Relaxed structures from a DFT study of interstitial B in NbO2 (I41/a)

They can include metastable forms and reference structures, such as a clean host or a free molecule. Learned potentials proposed many of the starting structures, and made any amorphous part.

A periodic cell (1 B, 32 Nb and 64 O atoms, charge +1), relaxed in DD-RSH-CAM with forces of up to 0.13 eV/Å left:
97
Lattice="-6.8629 -6.8629 -2.9952 -6.8629 6.8629 -2.9952 0 0 -11.981" pbc="T T T"
O -12.01 0.175 -16.46
O -7.053 -5.143 -15.046
O -10.597 -1.704 -15
O -10.111 1.737 -14.916
O -7.064 1.729 -14.928
O -6.684 5.095 -14.889
Nb -8.705 -1.704 -14.815
Nb -5.151 -1.591 -13.667
Nb -8.585 1.856 -13.629
Nb -5.128 5.015 -13.636
O -8.526 -3.246 -13.491
O -12.004 0.311 -13.5
O -8.582 3.762 -13.452
O -5.131 -3.617 -13.43
O -8.522 -0.201 -13.434
O -5.168 0.325 -13.446
O -5.137 3.083 -13.426
Nb -11.946 -1.605 -13.299
Nb -5.293 -5.191 -12.162
Nb -8.43 -1.764 -12.2
Nb -1.799 -1.725 -12.171
O -7.192 -5.116 -11.965
O -6.486 -1.784 -11.961
O -7.232 1.762 -11.95
O -6.475 5.177 -11.984
O -10.405 -1.663 -11.859
O -3.741 -1.682 -11.927
O -3.258 1.629 -11.94
O -9.977 1.674 -11.941
Nb -5.329 1.754 -11.86
Nb -11.896 1.63 -11.78
Nb -8.373 5.202 -11.836
Nb -1.7 1.562 -10.655
O -5.181 3.271 -10.559
O -1.65 -0.34 -10.507
O -8.477 3.709 -10.491
O -5.167 -3.853 -10.415
O -8.533 -3.061 -10.429
Nb -5.009 -2.034 -10.4
O -8.134 -0.278 -10.365
O -5.652 0.143 -10.395
O -12.068 0.161 -10.371
Nb -8.581 -5.007 -10.303
Nb -8.655 1.818 -10.289
B -6.841 -0.403 -9.94
O -6.667 -1.467 -9.064
O -3.105 1.731 -9.057
Nb -5.02 1.775 -9.071
O -7.064 -5.181 -9.019
O -10.678 -1.717 -8.976
O -3.56 -1.692 -9.046
O -7.071 1.767 -8.995
O -6.645 5.165 -9
O -10.161 1.707 -8.936
Nb -8.858 -1.786 -8.74
Nb -5.061 -1.602 -7.658
Nb -8.609 1.873 -7.656
Nb -5.161 5.046 -7.674
O -1.681 -0.143 -7.56
O -5.147 0.353 -7.551
O -5.221 -3.636 -7.53
O -8.553 -0.229 -7.496
O -12.052 0.313 -7.486
O -5.159 3.095 -7.496
O -8.589 3.813 -7.523
O -8.513 -3.249 -7.434
Nb -12.06 -1.574 -7.302
Nb -5.326 -5.141 -6.138
Nb -8.425 -1.704 -6.125
O -6.496 -1.708 -6.054
O -3.762 -1.715 -6.056
Nb -1.832 -1.639 -6.146
O -7.246 -5.152 -5.966
O -10.502 -1.749 -5.995
O -9.987 1.707 -6.007
O -7.213 1.717 -6.014
O -3.259 1.733 -6.021
O -6.544 5.12 -6.01
Nb -11.884 1.724 -5.818
Nb -5.31 1.717 -5.823
Nb -8.442 5.137 -5.835
Nb -1.731 1.577 -4.665
O -5.16 -3.753 -4.514
O -8.596 -3.087 -4.491
O -8.585 -0.326 -4.514
O -1.698 -0.334 -4.488
O -5.166 0.193 -4.546
O -5.183 3.236 -4.531
O -8.59 3.601 -4.55
Nb -8.603 -5.012 -4.32
Nb -5.145 -1.849 -4.34
Nb -8.597 1.591 -4.313
Nb -5.025 1.707 -3.17
O -6.662 -1.705 -3.056
O -3.634 -1.707 -3.048
O -3.127 1.719 -2.996
O -1.724 -0.204 -1.529

A periodic cell (1 B, 32 Nb and 64 O atoms, charge +1), relaxed in DD-RSH-CAM with forces of up to 0.14 eV/Å left:
97
Lattice="-6.8629 -6.8629 -2.9952 -6.8629 6.8629 -2.9952 0 0 -11.981" pbc="T T T"
O -12.014 0.181 -16.466
O -7.063 -5.134 -15.042
O -10.595 -1.7 -15.005
O -10.116 1.726 -14.92
O -7.064 1.726 -14.928
O -6.682 5.097 -14.884
Nb -8.701 -1.707 -14.825
Nb -5.151 -1.589 -13.677
Nb -8.592 1.858 -13.629
Nb -5.126 5.011 -13.635
O -8.552 -3.249 -13.492
O -11.998 0.301 -13.518
O -8.578 3.755 -13.457
O -5.128 -3.615 -13.43
O -8.532 -0.206 -13.441
O -5.17 0.319 -13.444
O -5.132 3.084 -13.427
Nb -11.947 -1.601 -13.308
Nb -5.304 -5.186 -12.165
Nb -8.425 -1.768 -12.202
Nb -1.8 -1.728 -12.169
O -7.198 -5.124 -11.968
O -6.498 -1.784 -11.971
O -9.986 1.673 -11.964
O -7.221 1.778 -11.956
O -6.475 5.172 -11.986
O -10.407 -1.657 -11.867
O -3.733 -1.679 -11.937
O -3.264 1.626 -11.946
Nb -5.336 1.755 -11.862
Nb -11.888 1.607 -11.782
Nb -8.383 5.198 -11.828
Nb -1.706 1.557 -10.659
O -5.152 3.276 -10.567
O -1.659 -0.334 -10.503
O -8.5 3.728 -10.476
O -5.169 -3.873 -10.421
O -8.543 -3.076 -10.442
Nb -5.01 -2.051 -10.399
O -8.134 -0.282 -10.384
O -12.046 0.148 -10.351
O -5.649 0.146 -10.402
Nb -8.584 -5.011 -10.294
Nb -8.668 1.805 -10.27
B -6.842 -0.404 -9.957
O -3.537 -1.729 -9.063
O -6.675 -1.459 -9.076
Nb -5.03 1.789 -9.06
O -7.063 -5.18 -9.014
O -10.664 -1.707 -8.972
O -3.115 1.722 -9.048
O -7.056 1.774 -8.975
O -6.638 5.182 -8.994
O -10.174 1.712 -8.92
Nb -8.842 -1.795 -8.741
Nb -5.041 -1.602 -7.689
Nb -8.609 1.877 -7.655
Nb -5.152 5.047 -7.677
O -1.696 -0.136 -7.573
O -5.196 -3.684 -7.529
O -8.569 -0.236 -7.497
O -12.053 0.309 -7.471
O -5.139 0.433 -7.527
O -5.138 3.113 -7.479
O -8.593 3.814 -7.521
O -8.522 -3.257 -7.43
Nb -12.057 -1.579 -7.3
Nb -5.324 -5.146 -6.14
Nb -8.412 -1.709 -6.126
O -6.504 -1.7 -6.055
Nb -1.838 -1.628 -6.141
O -7.243 -5.153 -5.957
O -10.504 -1.742 -5.993
O -3.728 -1.685 -6.014
O -9.994 1.713 -5.999
O -7.22 1.728 -5.996
O -3.245 1.751 -6
O -6.539 5.121 -6.01
Nb -11.889 1.725 -5.824
Nb -5.32 1.714 -5.837
Nb -8.434 5.132 -5.836
Nb -1.725 1.566 -4.659
O -5.161 0.194 -4.55
O -5.163 -3.748 -4.511
O -8.603 -3.094 -4.496
O -8.588 -0.325 -4.516
O -1.704 -0.33 -4.462
O -5.17 3.237 -4.534
O -8.609 3.602 -4.543
Nb -5.14 -1.848 -4.353
Nb -8.609 -5.016 -4.326
Nb -8.599 1.588 -4.31
Nb -5.03 1.709 -3.175
O -6.665 -1.712 -3.067
O -3.634 -1.711 -3.048
O -3.13 1.713 -2.992
O -1.727 -0.208 -1.529

A periodic cell (1 B, 32 Nb and 64 O atoms, charge +2, net moment 1 μB), relaxed in DD-RSH-CAM with forces of up to 0.15 eV/Å left:
97
Lattice="-6.8629 -6.8629 -2.9952 -6.8629 6.8629 -2.9952 0 0 -11.981" pbc="T T T"
O -12.015 0.173 -16.475
O -7.06 -5.137 -15.048
O -10.599 -1.697 -15
O -10.115 1.721 -14.926
O -7.067 1.725 -14.928
O -6.683 5.094 -14.879
Nb -8.704 -1.707 -14.813
Nb -5.149 -1.588 -13.663
Nb -8.598 1.85 -13.636
Nb -5.124 5.015 -13.631
O -8.55 -3.252 -13.48
O -12.002 0.303 -13.508
O -8.597 3.755 -13.451
O -5.126 -3.62 -13.433
O -8.53 -0.203 -13.423
O -5.169 0.33 -13.446
O -5.14 3.081 -13.433
Nb -11.949 -1.596 -13.305
Nb -5.305 -5.194 -12.179
Nb -8.423 -1.77 -12.197
Nb -1.778 -1.732 -12.179
O -7.196 -5.13 -11.967
O -6.484 -1.788 -11.966
O -9.999 1.68 -11.964
O -6.49 5.178 -11.986
O -10.408 -1.652 -11.868
O -3.739 -1.678 -11.941
O -3.263 1.632 -11.941
O -7.226 1.777 -11.941
Nb -5.346 1.756 -11.88
Nb -11.895 1.627 -11.785
Nb -8.388 5.192 -11.841
Nb -1.708 1.553 -10.667
O -5.157 3.279 -10.584
O -1.666 -0.34 -10.504
O -8.529 3.726 -10.476
O -5.161 -3.865 -10.443
O -8.547 -3.076 -10.448
Nb -4.987 -2.06 -10.44
O -8.11 -0.297 -10.361
O -5.63 0.145 -10.406
O -12.038 0.165 -10.363
Nb -8.586 -5.016 -10.303
Nb -8.671 1.796 -10.271
B -6.815 -0.402 -9.935
O -6.624 -1.463 -9.059
O -3.136 1.724 -9.061
Nb -5.032 1.81 -9.087
O -7.064 -5.175 -9.031
O -10.657 -1.705 -8.963
O -3.587 -1.682 -9.047
O -7.052 1.752 -8.968
O -6.645 5.179 -8.986
O -10.174 1.717 -8.915
Nb -8.839 -1.793 -8.747
Nb -8.609 1.878 -7.652
Nb -5.15 5.05 -7.668
O -5.21 -3.622 -7.56
Nb -5.05 -1.574 -7.573
O -1.723 -0.141 -7.591
O -5.122 0.35 -7.558
O -8.553 -0.242 -7.494
O -12.057 0.314 -7.49
O -5.133 3.114 -7.479
O -8.591 3.81 -7.529
O -8.51 -3.255 -7.426
Nb -12.058 -1.567 -7.304
Nb -1.807 -1.627 -6.152
Nb -5.322 -5.127 -6.145
Nb -8.433 -1.709 -6.122
O -7.237 -5.155 -5.959
O -10.506 -1.748 -5.996
O -6.5 -1.71 -6.031
O -3.748 -1.708 -6.012
O -9.989 1.704 -6.009
O -7.207 1.716 -6.013
O -3.252 1.734 -6.013
O -6.535 5.122 -6.014
Nb -11.887 1.724 -5.83
Nb -5.313 1.723 -5.818
Nb -8.432 5.132 -5.835
Nb -1.727 1.57 -4.662
O -5.162 -3.747 -4.514
O -8.606 -3.089 -4.488
O -8.59 -0.332 -4.515
O -1.703 -0.33 -4.468
O -5.155 0.195 -4.546
O -5.175 3.24 -4.529
O -8.605 3.597 -4.549
Nb -8.609 -5.012 -4.329
Nb -5.144 -1.848 -4.321
Nb -8.598 1.582 -4.315
Nb -5.03 1.708 -3.175
O -6.668 -1.707 -3.045
O -3.634 -1.711 -3.032
O -3.129 1.717 -2.999
O -1.731 -0.209 -1.529

A periodic cell (1 B, 32 Nb and 64 O atoms, charge +4, net moment 1 μB), relaxed in DD-RSH-CAM:
97
Lattice="-6.8629 -6.8629 -2.9952 -6.8629 6.8629 -2.9952 0 0 -11.981" pbc="T T T"
O -11.962 0.187 -16.427
Nb -8.519 5.081 -15.23
O -7.001 -5.091 -14.986
Nb -8.731 -2.072 -14.991
O -10.583 -1.783 -14.95
O -10.084 1.637 -14.948
O -7.074 1.699 -14.931
O -6.667 5.182 -14.815
Nb -8.537 -4.96 -13.67
Nb -5.156 -1.572 -13.688
Nb -8.61 1.847 -13.646
Nb -5.107 5.036 -13.617
O -8.566 -0.413 -13.519
O -12.042 0.311 -13.494
O -5.221 0.339 -13.498
O -8.613 3.722 -13.542
O -5.061 -3.584 -13.364
O -5.108 3.083 -13.371
O -8.494 -3.031 -13.261
Nb -12.034 -1.583 -13.299
Nb -5.292 -5.164 -12.142
O -6.586 5.196 -12.055
O -7.196 -5.128 -12.002
O -10.502 -1.71 -11.983
Nb -8.411 -1.482 -12.008
O -9.975 1.662 -11.993
O -6.505 -1.624 -11.907
O -3.667 -1.326 -11.941
O -3.305 1.254 -11.935
O -7.271 1.577 -11.948
Nb -5.415 1.746 -11.875
Nb -11.888 1.673 -11.774
Nb -8.475 5.188 -11.849
B -3.436 -0.054 -11.232
O -2.127 -0.216 -10.571
O -5.19 3.245 -10.575
O -8.578 3.642 -10.571
O -5.102 -3.809 -10.498
O -8.555 -3.024 -10.497
O -8.631 -0.341 -10.46
O -4.726 0.16 -10.504
O -12.017 0.171 -10.405
Nb -8.576 -5.011 -10.316
Nb -5.194 -1.971 -10.269
Nb -8.642 1.719 -10.268
Nb -4.99 1.77 -9.11
O -7.057 -5.085 -9.031
O -3.637 -1.783 -9.032
O -10.667 -1.733 -8.955
O -6.658 -1.672 -8.985
O -7.079 1.632 -9.012
O -3.102 1.86 -9.039
Nb -8.792 -1.763 -8.918
O -10.097 1.657 -8.894
O -6.701 5.132 -8.938
Nb -5.118 -1.591 -7.65
Nb -5.169 5.019 -7.68
O -1.749 -0.141 -7.56
Nb -8.565 1.891 -7.621
O -8.555 -3.117 -7.456
O -8.581 -0.298 -7.505
O -12.046 0.311 -7.458
O -5.099 0.35 -7.538
O -5.167 3.083 -7.495
O -8.577 3.768 -7.529
O -5.134 -3.632 -7.438
Nb -12.042 -1.582 -7.328
Nb -1.852 -1.673 -6.194
Nb -5.305 -5.15 -6.132
Nb -8.383 -1.644 -6.123
O -7.206 -5.131 -5.955
O -10.514 -1.73 -6
O -6.501 -1.7 -6.001
O -3.737 -1.71 -5.974
O -9.926 1.675 -5.993
O -7.209 1.651 -5.998
O -3.221 1.792 -6.012
O -6.528 5.136 -6.042
Nb -8.42 5.137 -5.864
Nb -11.844 1.736 -5.813
Nb -5.28 1.713 -5.827
O -8.556 -3.085 -4.687
Nb -1.709 1.593 -4.63
O -5.111 -3.776 -4.5
O -8.578 -0.448 -4.491
O -1.708 -0.287 -4.533
O -5.148 0.189 -4.535
O -5.239 3.237 -4.525
O -8.599 3.574 -4.548
Nb -8.57 -5.054 -4.287
Nb -5.128 -1.864 -4.326
Nb -8.572 1.529 -4.319
Nb -5.004 1.694 -3.174
O -6.673 -1.796 -3.003
O -3.615 -1.702 -3.032
O -3.108 1.733 -2.974
O -1.653 -0.222 -1.52

A periodic cell (32 Nb and 64 O atoms), relaxed in HSE06 with forces of up to 0.19 eV/Å left:
96
Lattice="-6.8629 -6.8629 -2.9952 -6.8629 6.8629 -2.9952 0 0 -11.981" pbc="T T T"
O -12.002 0.163 -16.5
O -7.058 -5.137 -15.019
O -10.635 -1.708 -14.976
O -10.104 1.708 -14.963
O -7.042 1.726 -14.945
Nb -8.723 -1.7 -14.787
Nb -5.152 -1.577 -13.651
Nb -8.576 1.873 -13.657
Nb -5.15 4.963 -13.637
O -5.157 -3.64 -13.471
O -5.151 0.316 -13.505
O -5.139 3.063 -13.481
O -8.562 3.777 -13.483
O -8.586 -3.235 -13.441
O -8.593 -0.17 -13.437
O -12.004 0.388 -13.436
Nb -12.018 -1.526 -13.305
Nb -5.303 -5.18 -12.21
Nb -1.869 -1.71 -12.169
Nb -8.425 -1.703 -12.141
O -7.21 -5.157 -11.986
O -6.523 -1.718 -11.97
O -3.76 -1.73 -11.984
O -7.197 1.708 -12.007
O -3.256 1.706 -12.015
O -9.979 1.803 -11.952
O -6.493 5.166 -11.994
O -10.492 -1.671 -11.94
Nb -5.297 1.709 -11.798
Nb -8.439 5.165 -11.809
O -5.141 -3.809 -10.653
Nb -1.719 1.576 -10.661
O -8.601 -3.075 -10.499
O -8.573 -0.314 -10.491
O -1.693 -0.324 -10.509
O -5.146 0.167 -10.487
O -12.017 0.388 -10.511
O -5.151 3.248 -10.485
O -8.519 3.626 -10.514
Nb -8.574 -4.983 -10.329
Nb -5.141 -1.868 -10.265
Nb -8.558 1.583 -10.293
Nb -4.998 1.691 -9.168
O -7.047 -5.056 -8.965
Nb -4.998 -4.851 -8.962
O -10.643 -1.663 -9.004
O -6.722 -1.747 -9.013
O -3.546 -1.705 -9.035
O -10.091 1.721 -8.974
O -3.086 1.714 -8.982
O -7.035 1.724 -8.932
O -6.671 5.194 -8.924
Nb -8.705 -1.698 -8.8
Nb -5.131 -1.719 -7.687
Nb -8.575 1.868 -7.661
Nb -5.139 5.005 -7.641
O -1.675 -0.166 -7.509
O -12.015 0.332 -7.513
O -5.138 0.268 -7.515
O -5.148 3.119 -7.518
O -8.565 3.783 -7.475
O -8.626 -3.235 -7.437
O -8.585 -0.179 -7.436
O -5.148 -3.709 -7.253
Nb -12.004 -1.677 -7.303
Nb -8.422 -1.707 -6.15
Nb -1.849 -1.701 -6.174
Nb -5.326 -5.265 -6.055
O -3.253 1.736 -6.058
O -7.223 -5.145 -5.993
O -10.49 -1.706 -5.957
O -6.526 -1.731 -5.977
O -3.74 -1.732 -5.971
O -9.953 1.725 -5.994
O -7.195 1.711 -6.003
O -6.506 5.212 -6.011
Nb -5.295 1.654 -5.882
Nb -11.857 1.702 -5.833
Nb -8.429 5.159 -5.833
Nb -1.747 1.592 -4.689
O -5.157 3.231 -4.593
O -5.152 -3.808 -4.504
O -8.603 -3.089 -4.498
O -8.57 -0.322 -4.493
O -1.737 -0.308 -4.481
O -5.156 0.16 -4.543
O -8.546 3.621 -4.543
Nb -8.597 -4.991 -4.318
Nb -5.143 -1.878 -4.327
Nb -8.577 1.579 -4.321
Nb -5.011 1.698 -3.194
O -6.685 -1.739 -3.041
O -3.621 -1.73 -3.025
O -3.127 1.714 -2.991
O -6.67 5.14 -2.972
O -1.715 -0.18 -1.539
